Calculated properties

CaC2-type BaO2 was studied in r²SCANh, where its low-frequency dielectric constant equals 13. Measurements on it find a static permittivity of 10.7 (298 K, at 2 MHz).

Within HSEsol, pyrite-type SiAs2 (space group Pa-3) is found to have a formation energy of 0.0 eV atom⁻¹. In the lab, SiAs2 (Pbam) shows a formation enthalpy of -0.03835 eV/atom (298 K, direct synthesis drop calorimetry).

K2B4O7 (space group P-1) was studied in rVV10, where its cell volume per atom equals 12 Å3/atom. Experimentally, it has a volume of 11.92 Å³/atom (diffraction).

Within AM05, cubic TlMnCl3 is found to have an elastic modulus C33 of 60.0 GPa, an elastic modulus C44 of 16.5 GPa and an elastic modulus C66 of 16.5 GPa.

Within vdW-DF2, CaZn2 (space group No. 74) is found to have an elastic modulus C33 of 38.6 GPa, an elastic modulus C44 of 17.3 GPa and an elastic modulus C66 of 14.8 GPa.

Within r²SCANh, delafossite AgInO2 (space group R-3m) (on the r2SCAN structure) is found to have a computed smallest valence-to-conduction band separation at the same k-point of 2.31 eV. In experiments on it, the smallest direct gap is 3.0 eV (3-layer polytype, powder, diffuse reflectance).

Within r²SCAN+rVV10, NbPt3 (space group No. 11) is found to have a cell volume per atom of 15 Å3/atom. Measurements on it find a volume of 15.35 Å³/atom (diffraction).

Within r²SCAN, B3 BeTe is found to have a cell parameter a of 5.667 Å. When it is measured, a = 5.61 Å (sphalerite).

D022 VNi3 was studied in BEEF-vdW, where its local spin moment on V equals 0.00 μ_B and its local spin moment on Ni equals 0.00 μ_B.

Pb3O4 (space group P42/mbc) was studied in r²SCAN, corrected for spin-orbit coupling, where its formation energy equals -1.1 eV atom⁻¹. Measurements on it find a formation enthalpy of -718 kJ/mol (298 K).

diamond cubic Si (space group No. 227) was studied in B3LYP, where its computed energy band gap equals 1.8 eV. Experimentally, Si (Fd-3m) has a band gap of 1.12 eV (adamantine, 300 K).

GdNi (space group No. 63) was studied in r²SCAN, where its formation energy equals -0.3 eV atom⁻¹. In experiments on it, the formation enthalpy is -60 kJ/mol (298 K, high temperature calorimetry).

Within PET-OMat (a learned potential that was trained on PBE), at its own relaxed structure and not DFT's, Ni3Sn-type LaAl3 (space group No. 194) is found to have a cell volume per atom of 22 Å3/atom.

Within optB88-vdW, FeGa3 (space group No. 136) is found to have a cell volume per atom of 16 Å3/atom. Experiment gives it a volume of 16.12 Å³/atom (diffraction).

Within rev-vdW-DF2, MoBr3 (space group Pmmn) is found to have a cell parameter a of 6.021 Å, a cell length b of 11.408 Å and a lattice parameter c of 6.600 Å. As measured, it has a = 6.077, b = 11.442, c = 6.605 Å (298 K, diffraction, on the paper's own axes).

Within optB88-vdW, tetragonal TlInSe2 (space group No. 140) is found to have a cell parameter a of 8.148 Å and a lattice parameter c of 6.953 Å. In experiments on it, a = 8.075 Å.